1. Mg2SnSiAs4 (No. 82): rev-vdW-DF2 calculated smallest direct gap 0.794 eV
2. TiSi5N8 (No. 82): B3LYP calculated smallest direct gap 4.563 eV
3. As2S3 (No. 166): HSEsol calculated smallest direct gap 1.098 eV; vs experiment: As2S3 (phase not stated): smallest direct gap = 2.9 eV (single crystal, 10 K, strong direct-transition edge, optical absorption)
4. CdSnS2 (No. 160), uniaxially strained by +0.75% along [1-100]: DFT (LDA) calculated smallest direct gap 0.674 eV
5. ScInO3 (R32), -1.5% biaxial strain in the (0001) plane: PBEsol0 calculated smallest direct gap 5.387 eV
6. ZnTe (No. 186), uniaxially strained by +1% along [0001]: rev-vdW-DF2 calculated smallest direct gap 1.201 eV; vs experiment: unstrained ZnTe (F-43m): band gap = 2.26 eV
7. InGaN2 (No. 156), +1.5% biaxial strain parallel to (11-20): PBE0 calculated smallest direct gap 1.633 eV; vs experiment: In0.5Ga0.5N (alloy, wurtzite, P63mc): band gap = 1.75 eV (film, 295 K, optical absorption)
8. CdMg3S3Te (No. 156), +1% biaxial strain parallel to (0001): HSE06@PBE calculated smallest direct gap 1.812 eV
9. SnGeSi2O8 (Pmmm): HSE06+D3(BJ) calculated smallest direct gap 4.271 eV
10. MgCd2S3 (No. 156), keeping the MgZn2S3 lattice: DFT-PBEsol calculated smallest direct gap 1.869 eV
11. WMoO4 (No. 187), -1% biaxial strain parallel to (0001): DFT (LDA) calculated smallest direct gap 1.390 eV
12. PbGeO2 (No. 8): PBE0@PBE calculated smallest direct gap 3.058 eV
13. HfO2 (P42/nmc), +1.6% biaxial strain in the (001) plane: DFT (LDA) calculated smallest direct gap 4.280 eV; vs experiment: unstrained HfO2 (phase not stated): smallest direct gap = 5.9 eV
14. trigonal Se (P3221): hybrid DFT (HSE06) calculated smallest direct gap 1.799 eV; vs experiment: smallest direct gap = 1.95 eV (at an unstated temperature)
15. Sn2BiTaO6 (Pmm2): HSE06@PBE calculated smallest direct gap 2.634 eV
16. ScBiIn2O6 (P-3m1): HSEsol calculated smallest direct gap 3.292 eV
17. CdZn2O3 (No. 119): HSE06@PBE calculated smallest direct gap 1.646 eV
18. rhombohedral BaTiO3 (R3m), +0.8% biaxial strain in the (0001) plane: GW (G0W0@PBE) calculated smallest direct gap 4.747 eV; vs experiment: unstrained BaTiO3 (tetragonal, P4mm): smallest direct gap = 3.05 eV (single crystal, 298 K, from k^2 extrapolation, optical absorption edge)
19. KSnSb (No. 186): WC calculated smallest direct gap 0.373 eV
20. h-WO3 (No. 191): DFT-PBE calculated smallest direct gap 1.399 eV; vs experiment: WO3 (P21/c): smallest direct gap = 3.5 eV (direct optical gap, photoelectrochemical)
21. SnSi6C7 (No. 160), uniaxially strained by +1.5% along [1-100]: DFT-PBEsol calculated smallest direct gap 2.325 eV
22. Ge2Si3 (No. 12), +2.4% biaxial strain parallel to (001): hybrid DFT (HSE06) calculated smallest direct gap 1.210 eV
23. GaAl6N7 (No. 160), (0001) plane strained biaxially by +3%, remaining dimensions unchanged: DFT (LDA) calculated smallest direct gap 3.007 eV
24. Ga5BAs6 (P3m1), +3% biaxial strain in the (10-10) plane: DFT-PBEsol (remark: doubtful: the gap is so narrow that the bands may be crossed or inverted) calculated smallest direct gap 0.049 eV
25. cubic antiperovskite Ca3NBi: PBE+D3 calculated smallest direct gap 0.347 eV
26. Ba8As4OH2 (No. 139): DFT-PBEsol calculated smallest direct gap 0.562 eV
27. KNbO2S (P4mm), +4.5% biaxial strain in the (001) plane: HSE06@PBE calculated smallest direct gap 3.481 eV
28. K2PbSnBr6 (No. 83), P = 4 GPa: HSE06@PBE calculated smallest direct gap 0.788 eV
29. BN (No. 187): hybrid DFT (HSE06) calculated smallest direct gap 5.839 eV; vs experiment: BN (hexagonal (h-BN), P63/mmc): smallest direct gap = 6.4 eV (film, 300 K, photocurrent spectroscopy)
30. CuAu-ordered InGaP2, uniaxially strained by +1.5% along [110]: DFT-PBEsol calculated smallest direct gap 0.834 eV; vs experiment: unstrained Ga0.5In0.5P (alloy, F-43m): band gap = 1.85 eV (direct)
31. 8H-SiC (No. 186): DFT-PBEsol calculated smallest direct gap 2.757 eV; vs experiment: SiC (cubic, F-43m): smallest direct gap = 6.0 eV (300 K)
32. HfSnO4 (No. 65): GW (G0W0@PBEsol) calculated smallest direct gap 3.727 eV